adlayer of SiCl on silicon-terminated RhSi (011) of MnP prototype (lattice constants b < a < c), slab cell with a surface area of 1.58 nm²
functional: r²SCAN+rVV10//rev-vdW-DF2
remark: not checked against measurements
mean formation energy per adsorbate (0.6 per nm², against SiH4(g), HCl(g) and H2(g)): -1.57 eV
mean formation energy per adsorbate (2.5 per nm², against SiH4(g), HCl(g) and H2(g)): -1.90 eV
mean formation energy per adsorbate (5.1 per nm², against SiH4(g), HCl(g) and H2(g)): -1.86 eV
mean formation energy per adsorbate (6.3 per nm², against SiH4(g), HCl(g) and H2(g)): -1.73 eV
mean formation energy per adsorbate (7.6 per nm², against SiH4(g), HCl(g) and H2(g)): -1.65 eV
mean formation energy per adsorbate (10.1 per nm², against SiH4(g), HCl(g) and H2(g)): -1.27 eV

gas-phase dissociative electron attachment e⁻ + GaCl2(Me-amd) → GaCl(Me-amd)⁻ + Cl, Me-amd: N,N'-dimethylacetamidinato
functional: r²SCAN-D4//ωB97X-D3(BJ)
remark: not checked against measurements
thermochemical threshold energy at 0 K: 2.73 eV

amorphous indium gallium zinc oxide with an atomic ratio of In:Ga:Zn = 1:3:2, O atom (neighbours Ga at 1.85 Å (which has 4 O), In at 2.14 Å (4 O), Zn at 2.14 Å (4 O), Zn at 2.16 Å (5 O); 2.4 Å from the defect) at an O vacancy (charge +2; the missing O was bonded to 1 In, 1 Ga and 2 Zn; nearest metals In at 2.4 Å, Zn at 2.5 Å, Zn at 2.8 Å, Ga at 3.0 Å and Ga at 3.3 Å)
functional: r²SCAN ΔSCF
remark: not checked against measurements; a learned potential made the glass; without the cell's charged background, about 0.2 eV higher per unit of positive charge
core-level O 1s binding-energy shift (relative to its element's mean in the defect-free film): 0.34 eV

magnesium-doped wurtzite ZnO (33.3% of cation sites), (0001)-oriented film at +3% epitaxial strain, biaxial, one Zn32Mg16O48 special quasirandom structure, uniform switching through the hexagonal layered (h-BN-type) phase
functional: DFT-LDA
remark: the same calculation in r2SCAN+rVV10 missed its lab check; real films switch at far lower fields
intrinsic coercive field from the path's steepest slope (forward): 9.8 MV/cm
intrinsic coercive field from the path's steepest slope (backward): 9.7 MV/cm

a-In-Ga-O (cation ratio In:Ga = 2:1), Ga atom (neighbours O at 1.83, 1.93, 2.03 and 2.11 Å; H at 1.62 Å; nearest metal In at 3.10 Å; 1.62 Å from the defect) at an O vacancy holding two H (charge 0; as two H on metals; the missing O was bonded to 3 In and 1 Ga; nearest metals Ga at 1.9 Å, In at 2.2 Å, In at 2.3 Å, In at 2.5 Å and In at 3.4 Å)
functional: HSE06 on r²SCAN geometries
remark: such values missed their lab check; a learned potential made the glass
quadrupole coupling C_Q of ⁷¹Ga: -20.0 MHz
field-gradient asymmetry η: 0.78

reaction MoF* → Mo* + F* on Mo/Si-terminated tetragonal MoSi2(110)
functional: harmonic transition-state theory on optB88-vdW//rev-vdW-DF2
remark: the same calculation in rev-vdW-DF2 missed its lab check on barriers
log10 of the forward rate constant in s⁻¹ (200 °C): 2.7
log10 of the forward rate constant in s⁻¹ (300 °C): 4.4
log10 of the forward rate constant in s⁻¹ (400 °C): 5.6
log10 of the backward rate constant in s⁻¹ (300 °C, per site at unit coverages): 11.5

Mg3Ir (P63/mmc), r2SCAN structure
functional: r2SCAN meta-GGA
ballistic conductance per area (across the (0001) plane): 0.490 ×10¹⁵ S/m²
ballistic conductance per area (across the (10-10) plane): 0.444 ×10¹⁵ S/m²
ballistic conductance per area (across the (11-20) plane): 0.444 ×10¹⁵ S/m²
ballistic conductance per area (across the (10-11) plane): 0.492 ×10¹⁵ S/m²

the gas-phase dissociation SbH2(vinyl)⁻ → SbH(vinyl) + H⁻
functional: ωB97M-V//ωB97X-D3(BJ)
remark: not checked against measurements; the ion is at best metastable
dissociation energy at 0 K: 1.42 eV

reaction Pt(PF3)4(g) → Pt(PF3)3(g) + PF3(g)
functional: PBE0-D3(BJ)//ωB97X-D3(BJ)
remark: not checked against measurements
bond dissociation energy at 0 K: 1.36 eV

beta-trisilicon tetranitride, Pd dopant on a Si site, spin state with total moment 1 μB for defect charge -3 and 0 μB for defect charge -4
functional: HISS
remark: an unsure charge correction; such values missed their lab check
emission width at 0 K (hole capture at charge -4): 0.49 eV

amorphous indium gallium zinc oxide with an atomic ratio of In:Ga:Zn = 1:2:1, In atom (bonded to 6 O at 2.08 to 2.44 Å), sample 2, generated by quenching, no defect introduced
functional: HSE06 on r²SCAN geometries
remark: such values missed their lab check, which had only other elements; a learned potential made the glass
quadrupole coupling C_Q of ¹¹⁵In: 182 MHz

reaction of NH3 with Si(OSiH3)2F–OSiH3 (model compound for SiO2) that cleaves the Si–O linkage in aqueous solution, associative attack at 1 molar etchant, with 3 more water molecules included explicitly
functional: ωB97M-V/SMD//B3LYP-D4
remark: this method missed its lab check; the change with temperature is unreliable
Gibbs energy barrier at 80 °C (largest rise from the reactants or any minimum reached first): 93.3 kJ/mol
log10 of the Eyring rate per bond in s⁻¹ (80 °C, 1 mol/L of etchant): -0.9

an isolated pair of neutral Pt atoms, lowest electronic state found, relative to the separate atoms
functional: scalar-relativistic r²SCAN
remark: not checked against measurements; lacks spin-orbit coupling, which matters here
interaction energy (1.2 Å apart): 126.6 eV
interaction energy (1.3 Å apart): 79.65 eV
interaction energy (1.4 Å apart): 48.55 eV
interaction energy (1.5 Å apart): 28.78 eV
interaction energy (1.6 Å apart): 16.14 eV
interaction energy (1.8 Å apart): 2.987 eV

SiH* dissociation to H* and Si* on the W(110) surface
functional: r²SCAN+rVV10//rev-vdW-DF2
remark: the same calculation in rev-vdW-DF2 missed its lab check; the saddle is mainly another motion than the bond's breaking
activation barrier from the adsorbed reactant: 0.36 eV

bare, unpassivated (001) surface of the C54 polymorph of TiSi2, F atom (bonded to H, and to Ti of the surface) of intact adsorbed HF, at a coverage of 0.64/nm²
functional: r²SCAN ΔSCF on r²SCAN+rVV10 geometries
remark: not checked against measurements; the thin slab distorts; the surface is metastable, as it has a lower form
core-level F 1s binding-energy shift (relative to F bonded to H in gaseous HF, after adding the adsorbate-free surface's work function): -3.77 eV
initial-state part of the F 1s shift (relative to F bonded to H in gaseous HF, after adding the adsorbate-free surface's work function): 0.94 eV
final-state (screening) part of the F 1s shift (relative to F bonded to H in gaseous HF, after adding the adsorbate-free surface's work function): -4.71 eV

amorphous indium gallium zinc oxide with an atomic ratio of In:Ga:Zn = 3:1:2, O atom (bonded to 2 In and 2 Zn at 1.93 to 2.35 Å), sample 6, generated by quenching, no defect introduced
functional: r²SCAN with semicore states
remark: such values missed their lab check; a learned potential made the glass
quadrupole coupling C_Q of ¹⁷O: -1.67 MHz

OH⁻-induced Ge–Ge cleavage of GeH2F-GeH3 in water (cluster model for Ge), associative attack at 1 molar etchant, with 3 more water molecules included explicitly
functional: LC-ωPBE-D3(BJ)/SMD//B3LYP-D4
remark: this method missed its lab check; ωB97M-V's barriers for Ge and SiGe are far above those from measured etch rates
Gibbs energy barrier at 25 °C (largest rise from the reactants or any minimum reached first): 89.4 kJ/mol
log10 of the Eyring rate per bond in s⁻¹ (25 °C, 1 mol/L of etchant): -2.9

diamond cubic elemental silicon, substitutional Au impurity, charge 0, spin 1/2, about C1 symmetry, nucleus: Si with 3 Si at 2.30 to 2.39 Å and 1 Au at 2.41 Å, 3.82 Å from the atom with the most spin
functional: HSE06 hybrid DFT
remark: not the lowest state that a search found; the ground state is unsure
net spin on the atom (in its Voronoi cell): -0.056 electrons
net s spin on the atom (in its PAW sphere): -0.006 electrons
net p spin on the atom (in its PAW sphere): -0.029 electrons
net d spin on the atom (in its PAW sphere): 0.004 electrons

the reaction SiH2* → SiH* + H* on Si-terminated IrSi(011) (axes b < a < c)
functional: harmonic transition-state theory on r²SCAN+rVV10//rev-vdW-DF2
remark: the same calculation in rev-vdW-DF2 missed its lab check on barriers; no saddle, as the path falls straight to the products
log10 of the forward rate constant in s⁻¹ (200 °C): 9.2
log10 of the forward rate constant in s⁻¹ (300 °C): 9.8
log10 of the forward rate constant in s⁻¹ (400 °C): 10.2
log10 of the backward rate constant in s⁻¹ (300 °C, per site at unit coverages): 9.4

free pair of neutral chromium and tungsten atoms, lowest electronic state found, relative to the separated-atom limit
functional: scalar-relativistic CCSD(T)
remark: not checked against measurements; lacks spin-orbit coupling, which matters here
interaction energy (1.1 Å apart): 68.17 eV
interaction energy (1.4 Å apart): 8.586 eV
interaction energy (1.5 Å apart): 2.636 eV
interaction energy (2 Å apart): -1.949 eV

layered hexagonal phase of Al0.75Sc0.25N with silicon on 18.8% of the cation sites and a compensating cation-vacancy concentration of 6.25% of those sites, constrained to stay flat, zero stress, one Al24Sc12Si9N48 special quasirandom structure (SQS)
functional: r²SCAN+rVV10
volume per cation site: 20.74 Å³
c/a ratio: 1.268

cyclo-CH2CH2CH2CH2CH2CH2 adsorption structure on Ir(211)
functional: rev-vdW-DF2
zero-point energy change on adsorption: -0.09 eV
net Bader charge on the adsorbate: 0.12 e
work function change on adsorption (one adsorbate per 1.09 nm²): -0.90 eV
highest harmonic wavenumber of the adsorbate: 2982 cm-1

carborundum (P6_3mc), 4H phase, stretched in the [10-11] direction, transverse and shear stresses relaxed
functional: r2SCAN meta-GGA
transverse strain (along [-12-10], at 15% tensile strain): -0.4 %
transverse strain (along [-12-10], at 17.5% tensile strain): -0.4 %
transverse strain (along [-12-10], at 19.1% tensile strain): -0.4 %
transverse strain (along [-12-10], at 20% tensile strain): -0.4 %

model SiOCH: methylated a-SiO2, 2.8 Si-CH3 nm⁻², 1.4 OH nm⁻², RuO4 adsorbed on a full inhibitor layer of (dimethylamino)dimethyl(octyl)silane (bound by SiMe2(nOct)(NMe2) + H* → SiC10H23* + C2H7N; 0.7 per nm²), at a gas pressure of 10 Pa, in a 1.45 nm² simulation cell
functional: transition-state theory on optB88-vdW//r²SCAN+rVV10
remark: not checked against measurements; one patch of a glass that a learned potential made; the slab may have a lower form; with estimated vibrations
log10 of the equilibrium fractional coverage by the intact molecule, ignoring reactions (250 °C): -7.3

gas-phase reaction TaEtF4 → TaHF4 + C2H4
functional: PBE0-D3(BJ)
magnitude of the transition state's imaginary frequency: 342 cm-1
C-H distance in the transition state (breaking bond): 1.719 Å
Ta-C distance in the transition state (breaking bond): 2.439 Å
Ta-H distance in the transition state (forming bond): 1.806 Å

otherwise bare Y2O3(111) slab in the bixbyite structure carrying 6.2 adsorbed HCl per nm², 1.94 nm² slab cell
functional: r²SCAN+rVV10
remark: a rebuilt layer, which a real surface needn't reach; from a provisional projection
mean Cl-Y ICOHP (added Cl bonded to 3 Y): -2.26 eV
mean Cl-Y bond order ICOBI (added Cl bonded to 3 Y): 0.32

L21 AlHfNi2
functional: r2SCAN meta-GGA
remark: not checked against measurements
share of the projected density of states at the Fermi level (Hf s orbitals): 1 %
share of the projected density of states at the Fermi level (Hf d orbitals): 27 %
share of the projected density of states at the Fermi level (Al s orbitals): 1 %
share of the projected density of states at the Fermi level (Al p orbitals): 14 %
share of the projected density of states at the Fermi level (Ni s orbitals): 4 %
share of the projected density of states at the Fermi level (Ni p orbitals): 2 %

CoSi2(111) without adsorbates, its outer trilayer consisting of one Co plane between two Si planes, F atom (bonded to C; one of 3 alike) of intact adsorbed CF3COOH, at a coverage of 0.91/nm²
functional: r²SCAN ΔSCF on r²SCAN+rVV10 geometries
remark: its lab check passed, but had no case like this; at best metastable, as a reacted form is lower
core-level F 1s binding energy (from the Fermi level, calibrated to one measured line): 687.86 eV

tetragonal P42/nmc Hf0.5Zr0.5O2 with Dy substituting 12.5% of the cation sites and charge-compensating vacancies on 3.12% of the O sites, zero stress, one Hf14Zr14Dy4O62 special quasirandom structure (SQS)
functional: r2SCAN meta-GGA
remark: the same calculation in r2SCAN+rVV10 missed its lab check; the tetragonal cell is distorted, and is tetragonal only on average; nearer to cubic than to tetragonal
mean static permittivity (at fixed strain): 34.1
lowest principal static permittivity (at fixed strain): 25.8
middle principal static permittivity (at fixed strain): 33.0
highest principal static permittivity (at fixed strain): 43.5

reaction Ta(SH)4(g) + e⁻ → Ta(SH)3(g) + SH⁻(g)
functional: CCSD(T)//ωB97X-D3(BJ)
remark: not checked against measurements; a ground state's spin is unsure
thermochemical threshold energy at 0 K: 1.37 eV

the reaction ring-C6* → chain-C6* on Al-terminated θ-CuAl2(001), chain-C6: a chain of bare carbon atoms, ring-C6: a ring of bare carbon atoms
functional: r²SCAN+rVV10//rev-vdW-DF2
remark: not checked against measurements; the surface itself rearranges
reaction energy (each species adsorbed separately): -1.03 eV

In2IrLi (Fm-3m)
functional: r2SCAN meta-GGA
lattice constant a: 6.480 Å
measured: a = 6.464 Å (diffraction)